DFT results

face-centered cubic palladium, biaxially strained by +0.8% in the (110) plane
functional: r2SCAN
cell volume per atom: 15.0 Å^3/atom
experimental value: unstrained Pd (Fm-3m): volume = 14.75 Å³/atom (diffraction)

MgNb2S6 in C2/m, lattice fixed to that of MgV2S6
functional: PBEsol
remark: without LO-TO splitting
top zone-centre optical mode: 500 cm-1

WMoRh2 in Pmm2
functional: HSE06
theoretical E_gap: 0.00 eV

Ag2HgGeSe3Te in Cm, 4 GPa
functional: HSE06
cell volume per atom: 25.7 Å^3/atom

Mg5ZnTe6 in P-31m, under uniaxial strain of +2% in the [0001] direction
functional: PBEsol+D3(BJ)
cell volume per atom: 25.1 Å^3/atom

HgAl2 in Fm-3m
functional: PET-OMat-S (machine-learned potential)
wavenumber of the lowest-lying optical phonon at the Brillouin zone centre (negative if imaginary): 195.2 cm-1

Li2BiIO6 in Fm-3m
functional: RPA@r2SCAN
E_form: -0.94 eV atom⁻¹

Ni3In2Se2 in R-3m, -1.5% biaxial strain in the (11-20) plane
functional: HSE06
mean density of states in a window of roughly ±0.2 eV centred on E_F: 0.250 states/eV per atom
strain energy per atom: 3.550 meV per atom
direction-averaged in-plane stress σ_ip (positive for tension): -2.197 GPa

InGaO3 in R3c, biaxially strained by +1.5% in the (0001) plane
functional: r2SCAN
(0001) out-of-plane strain: -1.228 %

Cd6Te3S2Se in Cm
functional: HSE06
average bond length from S to its 4 closest atoms: 2.583 angstrom
average bond length from Te to its 4 closest atoms: 2.829 angstrom

B5N3PAs in Imm2, biaxially strained by +3% in the (100) plane
functional: r2SCAN
strain energy per atom: 27.14 meV per atom
direction-averaged in-plane stress σ_ip (positive for tension): 16.79 GPa

LiZnAsO4 in I-4
functional: PBEsol
θ_D^el: 338.9 K